Ca7Bi3O2 (calcium bismuth oxide) (I4/mmm, No. 139) (+2.4% biaxial strain in the (001) plane, other dimensions held) was studied in HSE06, where its calculated bandgap energy equals 0.00 eV.
cubic barium zirconate (-2% biaxial strain in the (110) plane) was studied in HSE06, where its calculated bandgap energy equals 4.63 eV. In experiments on unstrained BaZrO3 (cubic perovskite, Pm-3m), the band gap is 5.3 eV.
Within HSE06, Mg2Hg4Se4TeS (Cm, No. 8) is found to have a calculated bandgap energy of 0.91 eV.
Within r²SCAN, the In-Sn-Bi compound InSnBi (Cm, No. 8) is found to have a calculated bandgap energy of 0.00 eV.
Within sX-LDA, B1 zinc oxide (+1.5% uniaxial strain along [001], other dimensions held) is found to have a calculated bandgap energy of 2.87 eV. In the lab, unstrained ZnO (P63mc) shows a band gap of 3.3 eV (298 K).
the Sr-Au-Al-Ga compound Sr2Au3AlGa4 (P-4m2, No. 115) was studied in rSCAN, where its calculated bandgap energy equals 0.00 eV.
C40 TiSi2 (P6222) was studied in HSE06, where its calculated bandgap energy equals 0.00 eV. In experiments on TiSi2 (ε), the band gap is 0 eV (metallic, no gap).
Within HSE06, the Pt-Mn compound PtMn (P4/mmm, No. 123) is found to have a calculated bandgap energy of 0.00 eV. Experiment gives it a band gap of 0 eV (metallic, no gap).